Within rSCAN, tetragonal LuInO3 (No. 140) is found to have a calculated energy band gap of 2.1 eV. hexagonal gallium monosulfide (No. 186) was studied in PBE+D3, where its calculated energy band gap equals 1.5 eV. In the lab, GaS (phase not stated) shows a band gap of 2.5 eV (indirect, bulk). cubic Sr2TiSnO6 (No. 225) (at 6 GPa) was studied in GGA-PBE, where its calculated energy band gap equals 3.2 eV. trigonal GaAlAs2 (No. 156) (P3m1 order with 33% unlike pairs) was studied in SCAN, where its calculated energy band gap equals 1.2 eV. cubic NaMoS3 (No. 221) was studied in GGA-PBE, where its calculated energy band gap equals 0.0 eV. Y3ScO6 (R3) (on the lattice of Y3AlO6) was studied in GGA-PBEsol, where its calculated energy band gap equals 4.6 eV. Within PBE+D3(BJ), orthorhombic CuGaSSe (No. 40) is found to have a calculated energy band gap of 0.0 eV. When CuGaSSe (I-42d) is measured, the optical gap is 1.92 eV (absorption). Ruddlesden-Popper Ba2ZrS4 was studied in HSE06@PBE, where its calculated energy band gap equals 1.6 eV. Within rSCAN, trigonal Au3CdSn (No. 156) is found to have a calculated energy band gap of 0.0 eV. Within LDA, HfSSe (C2/m) (+2.25% shear strain between [010] and [001]) is found to have a calculated energy band gap of 0.2 eV. Within PBE0@PBE, KLiTa2O6 (R3) is found to have a calculated energy band gap of 5.3 eV. Within HSE, a sheet of PbP is found to have a calculated energy band gap of 1.1 eV. WC-type niobium(III) nitride (No. 187) (+1.5% shear strain between [0001] and [1-100]) was studied in GGA-PBEsol, where its calculated energy band gap equals 0.0 eV. As measured, unstrained NbN (Fm-3m) has a band gap of 0 eV (a metal, no gap). Pb2CdI6 (P3m1) was studied in HSE06@PBE, where its calculated energy band gap equals 2.6 eV. tetragonal BaSr2Sn3O9 (No. 123) (+1.5% biaxial strain in the (001) plane) was studied in HSE06@PBE, where its calculated energy band gap equals 2.6 eV. orthorhombic AlBNAs (No. 25) was studied in PW91, where its calculated energy band gap equals 0.0 eV. cubic BaSrZr2O6 (No. 225) was studied in r²SCAN, where its calculated energy band gap equals 3.8 eV. Within LDA, tetragonal CdZrO2Br2 (No. 99) (on the lattice of PbZrO2Br2) is found to have a calculated energy band gap of 1.4 eV. tetragonal Ca2TiSiO6 (No. 123) (P4/mmm order with 67% unlike pairs) was studied in GGA-PBEsol, where its calculated energy band gap equals 2.3 eV. trigonal In5GaN6 (No. 156) was studied in HSE, where its calculated energy band gap equals 0.7 eV. monoclinic diniobium pentoxide (No. 11) was studied in PBE+D3(BJ), where its calculated energy band gap equals 2.7 eV. When Nb2O5 (amorphous) is measured, the band gap is 3.4 eV. Within HSE06@PBE, KNaGa2O4 (P-1) is found to have a calculated energy band gap of 4.7 eV. beta-Ga2O3 (C2/m) was studied in HSE06@PBE, where its calculated energy band gap equals 4.0 eV. Measurements on Ga2O3 (C2/m) find a band gap of 4.9 eV (bulk). A two-dimensional crystal of SnSb2Te4 was studied in GGA-PBE, where its calculated energy band gap equals 0.6 eV.